Calculated properties

Within HSE06, Ni2AuAgSn4 in P2/m is found to have an atomic volume of 19.6 Å3/atom.
Mn3AlB4 in Pmmm (+2% equibiaxial strain in (001)) was studied in r²SCAN+rVV10 (remark: doubtful), where its atomic volume equals 9.1 Å3/atom.
Within PBEsol, NbMoAl6 in P4/mmm (-3% axial strain in the [001] direction) is found to have an atomic volume of 15.0 Å3/atom.
Nb9S8 in P1 was studied in PBEsol, where its atomic volume equals 17.6 Å3/atom.
Within PBEsol, Ta2N in P-31m (-0.75% biaxial strain in the (0001) plane) is found to have an atomic volume of 13.0 Å3/atom.
Rh5Cu3 in Cmmm was studied in GAM, where its atomic volume equals 13.8 Å3/atom.
Within PET-OMat-S (machine-learned potential), PbCd2HgSe4 in Fmm2 is found to have an atomic volume of 32.6 Å3/atom.
Within r2SCAN, BeZnPb2As4 in Fmm2 is found to have an atomic volume of 25.1 Å3/atom.
In3AlP4 in R-3m (+3% axial strain in the [0001] direction) was studied in r2SCAN, where its atomic volume equals 19.8 Å3/atom.
Within PBEsol, Ba2PtIrSb2 in P-6m2 is found to have an atomic volume of 28.5 Å3/atom.
Within HSE06, Cs4Ca2Cl4IBr3 in Amm2 (-1% axial strain in the [010] direction) is found to have an atomic volume of 39.3 Å3/atom.
Within PET-OMat-S (machine-learned potential), Co3Ni2 in P4/mmm (+0.75% equibiaxial strain in (110)) is found to have an atomic volume of 10.9 Å3/atom.
Within HSE06+D3(BJ), C4H8N2S4 in C2/m is found to have an atomic volume of 13.8 Å3/atom.
Within r2SCAN, TiGeSe in P4/nmm (+1% axial strain in the [100] direction) is found to have an atomic volume of 17.2 Å3/atom.
Within HSE06, Sn3Ge12Si in R3m (-0.8% equibiaxial strain in (0001)) is found to have an atomic volume of 24.6 Å3/atom.
VMoSe3Te in Cm was studied in rev-vdW-DF2, where its atomic volume equals 21.2 Å3/atom.
YZrNO2 in I212121 (under 12 GPa) was studied in PBEsol, where its atomic volume equals 12.4 Å3/atom.
MgCeNi2P2 in P-3m1 was studied in PBEsol, where its atomic volume equals 15.1 Å3/atom.
Within SOGGA, CdHg2ZnTe4 in I-4 (+0.8% biaxial strain in the (001) plane) is found to have an atomic volume of 32.4 Å3/atom.
Within PET-OMat-S (machine-learned potential), Ag2InBi2 in P21/m is found to have an atomic volume of 26.7 Å3/atom.
Within rVV10, C30H20 in P-1 (under 2 GPa) (remark: doubtful: the cell isn't fully relaxed) is found to have an atomic volume of 8.7 Å3/atom.
Within LDA, C18H10Br2N2O4 in P21/c (under 2 GPa) is found to have an atomic volume of 9.5 Å3/atom. Measurements on C18H10Br2N2O4 (P21/c) at ambient pressure find a volume of 11.17 Å³/atom (298 K, diffraction).
In4NSb3 in I222 (under 2 GPa) was studied in r2SCAN (remark: doubtful: it relaxed to a cell whose proportions differ from the given one's by over 8%), where its atomic volume equals 23.9 Å3/atom.
Within PBEsol, Co6NiTa2V2 in P3m1 (-3% equibiaxial strain in (0001)) is found to have an atomic volume of 11.7 Å3/atom.